Simulation summary

Crystal; Symmetry; System; Theory; Remark; Result; measured
trigonal Mg1 O2 Zn1; P3m1; Zn-site Ga (Ga_Zn), doped at 1 in 9, biaxially strained by +3% in the (0001) plane; PBEsol; -; "unit cell dimension a 3.365 Å; c-axis length 4.953 Å; doped-site bond distance d_avg, averaged over the 4 nearest neighbours 1.904 Å; change in cell volume per atom 1.035 %"; -
monoclinic Al1 B4 N1 Sb4; Cm; neutral Al-on-B antisite (Al_B) (site 3 of 4), 30-atom host supercell, chemical potentials taken from the elemental phases; PBEsol; -; defect formation enthalpy ΔH_f 1.2 eV; -
CdZnSnO4; Imma; neutral Cd-on-Sn antisite, 28-atom cell; PBEsol; -; "total spin magnetic moment of the cell 2.001 μB; largest local spin magnetic moment μ_spin 0.256 μB"; -
Al3In; I4/mmm; -; PET-OMat-S (machine-learned potential); -; ΔE_f 0.1 eV atom⁻¹; -
In3 Sc1 Te4; -; film with its surfaces parallel to the (100) planes, t ≈ 8 Å, outermost Te atoms replaced with S; LDA; -; ionization potential 5.9 eV; -
trigonal Al1 In2 P3; P3m1; neutral F at an interstitial site (F_i), 24-atom host supercell, chemical potentials taken from the elemental phases; PBE; -; defect formation enthalpy ΔH_f -2.3 eV; -
tetragonal As1 Nb1 Si1; P4/nmm; Nb-site vanadium, 1 of 8 replaced; r2SCAN; -; electronic density of states near the Fermi level (within about 0.4 eV) 0.231 states/eV per atom; -
orthorhombic Ag2 Au3 In3 Pd4; Imm2; (010) surface, 6.3 Å thin film; vdW-DF-cx; doubtful; electronic density of states near the Fermi level (within about 0.2 eV) 0.480 states/eV per atom; -
hexagonal Al5 Nb1; P6322; -; MACE-MPA-0 (machine-learned potential); -; mean atomic volume 16 A^3/atom; -
tetragonal calcium molybdate; I41/a; (001) surface, 11.1 Å thin film; HSE06; -; ionization potential 8.4 eV; -
zincblende zinc sulphide; F-43m; (110) surface, 9.5 Å thin film; rev-vdW-DF2; -; ionization potential 6.2 eV; ionisation energy 7.5 eV ((110) face, photoemission)
rhombohedral Se2 Sn1 Zn1; R3m; free-standing 2D crystal, 2-layer; PBE+D3(BJ); -; cleavage energy E_cl 0.4 J m⁻²; -
tetragonal Ge3 Ir1 La1; I4mm; (100) surface, 6.7 Å thin film; PBE; -; surface energy σ 1.0 J m⁻²; -
Al2 Mg1; -; film with its surfaces parallel to the (11-20) planes, ≈7-Å-thick layer, film plane {110} in the underlying cubic frame; LDA; -; "unit cell dimension a 5.094 Å; b 7.091 Å; ⟨d_NN⟩ 2.786 Å; z_max − z_min of the atomic positions 6.115 Å"; -
monoclinic Ge1 Pt3; C2/m; (010) surface, 11.7 Å thin film; PBE; -; workfunction 5.0 eV; -
monoclinic Al5 Zn3; P2/m; Zn-site Mg (Mg_Zn) (next to 8 Al and 4 Zn), 1 of 12 replaced; PET-OMat-S (machine-learned potential); -; substitution energy E_sub -0.1 eV; -